LuYIr6C4 [P6/mmm] was studied in SevenNet-l3i5 (machine-learned potential), where its mean atomic volume equals 13.0 Å^3/atom.
ZrSn3Se7S [Cm] was studied in r2SCAN+D3(BJ), where its mean atomic volume equals 25.9 Å^3/atom.
HfGeO4 [Cmmm] was studied in DFT-PBE, where its mean atomic volume equals 11.3 Å^3/atom. Experiment gives HfGeO4 (I41/a) a volume of 10.34 Å³/atom (diffraction).
Within MACE-MPA-0 (machine-learned potential), BaPbSr2Sn4O12 [I4/mmm] is found to have a mean atomic volume of 14.1 Å^3/atom.
Within DFT-PBEsol, Ca2Sn2SiGeO10 [C2] is found to have a mean atomic volume of 12.6 Å^3/atom.
Within SevenNet-l3i5 (machine-learned potential), Ga2AlAs2Sb [Pmn21] is found to have a mean atomic volume of 25.7 Å^3/atom.
Within PET-MAD-S 1.6 (machine-learned potential), TaPtAl2 [Pmc21] is found to have a mean atomic volume of 15.8 Å^3/atom.
rock-salt ScN [Fm-3m] was studied in r2SCAN+rVV10, where its mean atomic volume equals 11.4 Å^3/atom. Experimentally, it has a volume of 10.94 Å³/atom (diffraction).